- lead zirconium hafnium oxide (Pb3ZrHf2O9) in Pm: MACE-MPA-0 (machine-learned potential) (remark: without LO-TO splitting) top zone-centre optical mode 732 cm^-1
- Mo in P63/mmc: MACE-MPA-0 (machine-learned potential) (remark: without LO-TO splitting) top zone-centre optical mode 218 cm^-1
- intermetallic Mn6IrPt in P-6m2: PBE (remark: without LO-TO splitting) top zone-centre optical mode 310 cm^-1
- tin silicide (SnSi3) in P-4m2, at the lattice parameters of GeSi3: GFN1-xTB (tight binding) (remark: without LO-TO splitting) top zone-centre optical mode 520 cm^-1
- lead aluminum zirconium oxide (PbAl2ZrO6) in P4/mmm: MACE-MPA-0 (machine-learned potential) (remark: without LO-TO splitting) top zone-centre optical mode 825 cm^-1
- magnesium cadmium zinc oxide (MgCd2ZnO4) in Pm: SevenNet-0 (machine-learned potential) (remark: without LO-TO splitting) top zone-centre optical mode 516 cm^-1
- barium lanthanum gallium oxide (BaLaGaO4) in I4mm: MACE-MPA-0+D3(BJ) (machine-learned potential) (remark: without LO-TO splitting) top zone-centre optical mode 571 cm^-1
- tungsten niobium silicide (WNbSi2) in Pmc21: MACE-MPA-0 (machine-learned potential) (remark: without LO-TO splitting) top zone-centre optical mode 389 cm^-1
- BiSbTe3, sheet: PBEsol (remark: without LO-TO splitting) top zone-centre optical mode 170 cm^-1
- Al4SSe2Te in R3m: LDA (remark: without LO-TO splitting) top zone-centre optical mode 466 cm^-1
- NaCl-type indium(III) arsenide, -0.8% (111) biaxial strain: SevenNet-l3i5 (machine-learned potential) (remark: without LO-TO splitting) top zone-centre optical mode 60 cm^-1; vs expt.: unstrained InAs (zincblende, F-43m): highest zone-centre phonon = 217.4 cm⁻¹ (300 K, polarized micro-Raman)
- KNaSe in F-43m: r²SCAN (remark: without LO-TO splitting) top zone-centre optical mode 159 cm^-1
- zirconium oxysulfide (ZrOS) in F-43m: PBE (remark: without LO-TO splitting) top zone-centre optical mode 361 cm^-1
- strontium titanium tin oxide (Sr2TiSnO6) in P4/mmm: PBEsol (remark: without LO-TO splitting) top zone-centre optical mode 796 cm^-1
- intermetallic W4Mo in R-3m, +2% (0001) biaxial strain: EAM (force field) (remark: without LO-TO splitting) top zone-centre optical mode 254 cm^-1
- barium manganese rhenium antimonide (Ba2MnReSb4) in I-4m2: SevenNet-0 (machine-learned potential) (remark: without LO-TO splitting) top zone-centre optical mode 174 cm^-1
- Ta6CN2 in C2/m: PET-OMat-S (machine-learned potential) (remark: without LO-TO splitting) top zone-centre optical mode 641 cm^-1
- InGaS3 in R3c, +3% biaxial strain in the (0001) plane: PBEsol (remark: without LO-TO splitting) top zone-centre optical mode 327 cm^-1
- zinc blende GeSi in F-43m, under +2.25% shear between [110] and [001]: Tersoff (force field) (remark: without LO-TO splitting) top zone-centre optical mode 452 cm^-1; vs expt.: Si0.5Ge0.5 (diamond-type random alloy, Fd-3m): highest zone-centre phonon = 490 cm⁻¹ (film, 300 K, Raman scattering)
- strontium cadmium arsenide (SrCd2As2) in P-3m1: SevenNet-0 (machine-learned potential) (remark: without LO-TO splitting) top zone-centre optical mode 150 cm^-1
- titanium iron nitride (TiFe3N) in Pm-3m: MACE-MPA-0 (machine-learned potential) (remark: without LO-TO splitting) top zone-centre optical mode 494 cm^-1
- θ-Al2O3 in C2/m, +1.12% shear strain between [001] and [010]: PBE (remark: without LO-TO splitting) top zone-centre optical mode 803 cm^-1; vs expt.: unstrained Al2O3 (corundum, R-3c): highest zone-centre phonon = 751 cm⁻¹ (ceramic, Raman backscattering)
- intermetallic CuCo6Ni5 in P3m1: EAM (force field) (remark: without LO-TO splitting) top zone-centre optical mode 314 cm^-1
- ClCu3S3Te in R3m, -1.6% (10-10) biaxial strain: PBE (remark: without LO-TO splitting) top zone-centre optical mode 337 cm^-1; vs expt.: unstrained ClCu3S3Te (R3m): highest zone-centre phonon = 359 cm⁻¹ (powder, Raman)
- CsCl-type iron monoaluminide: PBE (remark: without LO-TO splitting) top zone-centre optical mode 344 cm^-1
- niobium zirconium tantalum oxide (NbZrTaO6) in P3m1: MACE-MPA-0 (machine-learned potential) (remark: without LO-TO splitting) top zone-centre optical mode 530 cm^-1
- hexagonal hafnium diboride, uniaxially strained by -3% along [0001]: PBEsol (remark: without LO-TO splitting) top zone-centre optical mode 796 cm^-1
- silver copper chloride (AgCuCl2) in P-4m2: vdW-DF-cx (remark: doubtful: it relaxed to a cell whose proportions differ from the given one's by over 8%; without LO-TO splitting) top zone-centre optical mode 248 cm^-1
- cubic LaAlO3 in Pm-3m, +1.5% biaxial strain in the (111) plane: PET-MAD-S 1.6 (machine-learned potential) (remark: without LO-TO splitting) top zone-centre optical mode 627 cm^-1
- potassium lithium tantalum oxide (KLiTa2O6) in Pmm2: SevenNet-0+D3(BJ) (machine-learned potential) (remark: without LO-TO splitting) top zone-centre optical mode 832 cm^-1
- intermetallic NbRe in Cmmm: PET-OMat-S (machine-learned potential) (remark: without LO-TO splitting) top zone-centre optical mode 229 cm^-1
- GaAlNP in P3m1, +2% biaxial strain in the (0001) plane: LDA (remark: without LO-TO splitting) top zone-centre optical mode 553 cm^-1